Simulation summary

Compound	Space group	Case	Method	Remark	Result	experiment
HfWTi2O8	C222	-	TPSS	-	average DOS within approximately ±0.4 eV of the Fermi level 0.434 states/eV per atom; electron spin polarization in an energy window around EF 63.06 %; maximum site-projected spin moment 0.718 μ_B	-
1T-PtSe2	-	at 1 GPa	LDA	without LO-TO splitting	highest optical phonon frequency at Γ 221 1/cm	-
β-Ti	-	-	GFN1-xTB (tight binding)	-	average volume per atom 17.7 Å^3/atom	volume = 17.68 Å³/atom (298 K, diffraction)
Ag3In	P-3m1	-1.2% biaxial strain in the (0001) plane	PBEsol	-	average volume per atom 17.9 Å^3/atom	unstrained Ag3In (Pm-3m): volume = 17.79 Å³/atom (diffraction)
Li16Sb2N8O	R-3, #148	at 6 GPa	PBE	-	mh* (harmonic average over directions) 0.837 m0	-
Sc2BN3	P-3m1	-	LDA	-	average volume per atom 9.0 Å^3/atom	-
VS2	-	ultrathin sheet	PBEsol	without LO-TO splitting	highest optical phonon frequency at Γ 455 1/cm	-
Mg3Cd2O5	Immm	+2% biaxial strain in the (001) plane	PBE	-	mh* (harmonic average over directions) 1.657 m0	-